DFT results

Q: What does AM05 give for orthorhombic NbRhPtZn in F222?
A: The near-Fermi-level density of states (DOS, window half-width ≈ 0.4 eV) is 0.498 states/eV per atom.

Q: What does HSE06+D3(BJ) give for C2Cl4S2 in P21/c?
A: The calculated minimum direct band gap is 4.311 eV.

Task: estimate the r²SCAN+rVV10 result for triclinic SnC2N2Se2 in P-1 (cell parameters taken from SnC2N2S2) (remark: without LO-TO splitting).
Answer: highest-frequency Γ mode without LO–TO splitting 2147 cm^-1

Q: What does WC give for orthorhombic nickel monosilicide in Pmmn (cell parameters taken from NiAl)?
A: The calculated VBM–CBM gap is 0.0 eV.
Experiment gives unstrained NiSi (Pnma) a band gap of 0 eV (metallic, no gap).

Q: What does GGA-PBEsol give for AgPt5 in C2/m?
A: The minimum optical phonon frequency ω_min at the Γ point (imaginary modes negative) is 81.02 cm^-1.

Task: estimate the LDA result for 15R-silicon carbide ([11-20] axis strained uniaxially by +1.6%).
Answer: calculated minimum direct band gap 3.185 eV
In experiments on unstrained SiC (3C, F-43m), the smallest direct gap is 5.8 eV (X5v-X1c critical point transition, assigned with band calculation, reflectivity).

Task: estimate the SevenNet-0 (machine-learned potential) result for cubic Mn3Sn in Pm-3m (remark: not the ground state).
Answer: average volume per atom 15 A^3/atom
As measured, Mn3Sn (P63/mmc) has a volume of 15.77 Å³/atom (diffraction).

Q: What does SG4 give for ZnCdOS in Cc?
A: The hole effective mass (harmonic mean over directions) is 0.240 m_0 and the ω_max(Γ) of the simulation cell is 473.9 cm^-1.

Task: estimate the r²SCAN result for monoclinic Gd3RbNa2S6 in C2/m.
Answer: maximum local spin moment 6.997 Bohr magnetons

Task: estimate the r²SCAN result for tetragonal Sr4Sb2O in I4mm ([001] axis strained uniaxially by -2%).
Answer: minimum optical phonon frequency ω_min at the Γ point (imaginary modes negative) 54.88 cm^-1, one-third of the trace of the high-frequency dielectric tensor 7.190 and direction-averaged n(0) 2.681

Task: estimate the GGA-PBEsol result for Nb3Zn2 in I4/mmm.
Answer: formation energy from the elements 0.1 eV per atom

Q: What does LDA give for cubic RbGaH4 in F-43m?
A: The average volume per atom is 15 A^3/atom.